With HSE06, we obtain for Ru2TiHf (Fm-3m) (+2.4% biaxial strain in the (001) plane) a wavenumber of the lowest-lying optical phonon at the Brillouin zone centre (negative if imaginary) of 166.3 1/cm.
Calculations on Ga2Pt2CaSr (P-3m1) with HSE06 yield a wavenumber of the lowest-lying optical phonon at the Brillouin zone centre (negative if imaginary) of 58.68 1/cm.
Calculations on Cd3MgSSe3 (R3m) with PBEsol yield a wavenumber of the lowest-lying optical phonon at the Brillouin zone centre (negative if imaginary) of 28.54 1/cm.
Calculations on HfTiLi (P4/nmm) with HSE06 yield a wavenumber of the lowest-lying optical phonon at the Brillouin zone centre (negative if imaginary) of 60.03 1/cm.
With PBEsol, we obtain for CuO (P4_2/mmc) a wavenumber of the lowest-lying optical phonon at the Brillouin zone centre (negative if imaginary) of 176.1 1/cm.
Calculations on AlKGeO4 (I-4) (on the lattice of KAlSiO4) with SOGGA11 yield a wavenumber of the lowest-lying optical phonon at the Brillouin zone centre (negative if imaginary) of 95.83 1/cm.
With PBEsol, we obtain for BaMgTe2 (R-3m) a wavenumber of the lowest-lying optical phonon at the Brillouin zone centre (negative if imaginary) of 82.51 1/cm, a direction-averaged optical dielectric constant of 7.758, a lattice thermal conductivity (κxx + κyy + κzz)/3 at 300 K of 1.638 W m⁻¹ K⁻¹, a lattice contribution to the thermal conductivity normal to the c axis at 300 K of 1.307 W m⁻¹ K⁻¹, a lattice thermal conductivity κL along c at 300 K of 2.301 W m⁻¹ K⁻¹ and an isotopically pure lattice thermal conductivity κ_pure at 300 K, averaged over x, y and z of 1.651 W m⁻¹ K⁻¹.
With r2SCAN+D3(BJ)-ATM, we obtain for β-Ge3N4 (P6_3/m) a wavenumber of the lowest-lying optical phonon at the Brillouin zone centre (negative if imaginary) of 112.6 1/cm, a direction-averaged optical dielectric constant of 4.753, a direction-averaged n(0) of 2.180 and a double refraction (ne − no) of 0.032. In experiments on Ge3N4 (Fd-3m), the refractive index is 2.4 (Brillouin scattering combined with laser ultrasonics).